| formula | space group | case | method | calculated Eg [eV] | experimental value |
|---|---|---|---|---|---|
| YIn4N5 | I4/m | - | HSE06@PBE | 1.28 | - |
| 3C-silicon carbide | - | +1.2% [001] uniaxial strain | GLLB-SC | 2.40 | unstrained SiC (3C, F-43m): band gap = 2.36 eV (298 K) |
| YSc₂Al₃N₆ | Cm | - | PBE | 0.97 | - |
| SnSi₃ | P4̄m2 | +2.4% [001]/[100] shear strain | PBE | 0.16 | - |
| HfTa₂Nb₂C₅ | R3̄m | (0001) biaxial strain, ε = -3% | PBEsol | 0.00 | - |
| B-tantalum pentoxide | - | +2.25% [001]/[010] shear strain | HSE06@PBE | 5.00 | unstrained Ta2O5 (phase not stated): band gap = 4.2 eV (300 K) |
| CaCdMo₂O₈ | I4̄ | - | PBEsol | 2.63 | - |
| TiZr₃O₈ | Pmmm | - | PBE | 1.70 | - |
| TiReSi | P6̄2m | uniaxial strain ∥ [0001]: +3%, transverse dimensions constant | PBE | 0.00 | - |
| paraelectric lithium niobate | - | - | HSE06@PBE | 4.44 | LiNbO3 (R3c): optical gap = 3.81 eV (optical absorption) |
| NaLi₇O₄ | P4̄3m | - | HSE06@PBE | 6.05 | - |
| V2O2Se | I41md | on the lattice of V2O2Te | PBEsol | 0.00 | - |